First-principles data

r²SCAN+D3(BJ) gives ordered Hf0.2Ti0.8N in R-3m (+1.5% uniaxial strain along [11-20]) an electronic density of states near the Fermi level (within about 0.2 eV) of 0.406 states/eV per atom.
r²SCAN+rVV10 predicts that Bi3SbSe3Te3 in Pm (remark: without LO-TO splitting) has a maximum zone-center phonon frequency (no LO-TO splitting) of 173 1/cm.
DFT (LDA) predicts that ordered Ge0.75Si0.25 in P-6m2 (+2% uniaxial strain along [0001]) has an average volume per atom of 21 Å³ per atom.
DFT-PBE gives a two-dimensional (2D) nanosheet of niobium disulfide (NbS2) (+6% biaxial strain in its plane) an electronic density of states near the Fermi level (within about 0.2 eV) of 1.080 states/eV per atom, an elastic strain energy of 96.99 meV atom⁻¹ and an average in-plane stress (tensile positive) of 6.905 N/m.
GW (G0W0@PBE) gives Ga3InSe2S2 in P3m1 (at 1.5 GPa) a calculated band gap of 1.8 eV.
DFT (LDA) predicts that Pd3CoFe3 in Cm (on the lattice of Fe3CoNi3) has an electronic density of states near the Fermi level (within about 0.2 eV) of 1.420 states/eV per atom, a spin polarization ratio near the Fermi energy of 11.11 % and a largest atomic spin magnetic moment of 2.187 Bohr magnetons.
SevenNet-l3i5 (machine-learned potential) predicts that PdNi2 in Immm (-2% biaxial strain in the (010) plane) has an elastic strain energy of 4.073 meV atom⁻¹ and a mean in-plane stress (negative in compression) of -2.725 GPa.
hybrid DFT (HSE06) gives MgO in Fm-3m (+1.5% uniaxial strain along [110]) a calculated minimum direct band gap of 6.034 eV. In the lab, unstrained MgO (rock-salt, Fm-3m) shows a band gap of 7.8 eV (approximate).
r²SCAN+rVV10 gives SnGe3Si2N8 in Pm (+6.75% shear strain between [001] and [010]) a CBM effective mass of 0.31 m_0.
PET-OMat-S (machine-learned potential) predicts that Cu2SiO4 in Fd-3m has an average volume per atom of 10 Å³ per atom.
mBJ gives lithium bismuthate (LiBiO3) in R-3c a calculated band gap of 1.3 eV. When LiBiO3 (Pccn) is measured, the optical gap is 1.8 eV (diffuse reflectance).
CHGNet 0.3.0 (machine-learned potential) predicts that KLaSn2O6 in P4/mmm has a softest optical mode frequency at q = 0 (negative if unstable) of -108.6 1/cm.
HSE06@PBE gives tetragonal lanthanum oxychloride in P4/nmm a calculated minimum direct band gap of 6.391 eV.
DFT-PBEsol predicts that PZT 50/50 (Pb2ZrTiO6) in R3m has a softest optical mode frequency at q = 0 (negative if unstable) of -67.25 1/cm, a mean high-frequency relative permittivity of 6.915, a n_avg (long-wavelength limit, mean over directions) of 2.630 and a birefringence (ne − no) of -0.095. In experiments on PbZr0.5Ti0.5O3 (alloy, P4mm), the refractive index is 2.54 (film, ellipsometry at 633 nm). In experiments on PbZr0.5Ti0.5O3 (perovskite, P4mm), the electronic permittivity is 5.64 (film, spectroscopic ellipsometry).
DFT-PBEsol predicts that β1-NiZn in P4/mmm (-3% uniaxial strain along [100]) has an electronic density of states near the Fermi level (within about 0.2 eV) of 0.326 states/eV per atom, an elastic strain energy of 4.967 meV atom⁻¹ and a uniaxial normal stress (compression negative) of -4.784 GPa.
DFT (LDA) predicts that C54 titanium disilicide (at 12 GPa) has a softest optical mode frequency at q = 0 (negative if unstable) of 203.1 1/cm.